Calculations on orthorhombic ordered TaAs0.5P0.5 in Imm2 with PBEsol yield a volume of 16 Å³/atom. With MACE-MPA-0 (machine-learned potential), we obtain for trigonal EuZn2As2 in P-3m1 a volume of 22 Å³/atom. With CHGNet 0.3.0 (machine-learned potential), we obtain for orthorhombic NaMgVO4 in Cmcm a volume of 12 Å³/atom. Calculations on CoPd in P-6m2 with MEAM (force field) yield a volume of 13 Å³/atom. With r2SCAN+D3(BJ), we obtain for rhombohedral SbBr3 (antimony tribromide) in R-3 a volume of 36 Å³/atom. In experiments on SbBr3 (P212121), the volume is 34.39 Å³/atom (diffraction). With LDA, we obtain for CdI2-type titanium ditelluride a volume of 25 Å³/atom. In experiments on it, the volume is 26.76 Å³/atom (diffraction). With optB88-vdW, we obtain for CdTaVO6 in Cm a volume of 13 Å³/atom. Calculations on tetragonal ordered HfSn0.5Si0.5O4 in I-4m2 with r2SCAN yield a volume of 12 Å³/atom. With CHGNet 0.3.0 (machine-learned potential), we obtain for rhombohedral ordered Al0.5In0.5N in R3m a volume of 13 Å³/atom. With PBE+D3(BJ), we obtain for red mercuric iodide a volume of 40 Å³/atom. Experimentally, it has a volume of 39.46 Å³/atom (diffraction). With AM05, we obtain for tetragonal LiSc in P4/mmm a volume of 21 Å³/atom. With SevenNet-l3i5 (machine-learned potential), we obtain for B2 PtAl a volume of 15 Å³/atom. With EAM (force field), we obtain for trigonal TaWMo in P3m1 a volume of 16 Å³/atom. Calculations on spinel zinc gallate with MACE-MPA-0 (machine-learned potential) yield a volume of 11 Å³/atom. Calculations on cubic GaB3P4 in P-43m with SevenNet-0 (machine-learned potential) yield a volume of 14 Å³/atom. Calculations on monoclinic ordered Hf0.5Ti0.5O2 in C2/m with MACE-MPA-0 (machine-learned potential) yield a volume of 13 Å³/atom.